Simulation summary

Q: What does PET-OMat-S (machine-learned potential) give for In4Al2NSb2As3 (Pm)?
A: The volume is 27.0 Å³/atom.

Task: estimate the LDA result for GeSi3 (I-42d).
Answer: volume 20.3 Å³/atom

Q: What does PET-OMat-S+D3(BJ) (machine-learned potential) give for As2S3 (Pnma)?
A: The volume is 21.0 Å³/atom.
Measurements on As2S3 (P21/c) find a volume of 23.14 Å³/atom (diffraction).

Task: estimate the PET-OMat-S (machine-learned potential) result for SrCa2Mg6Sb6 (P-31m).
Answer: volume 29.5 Å³/atom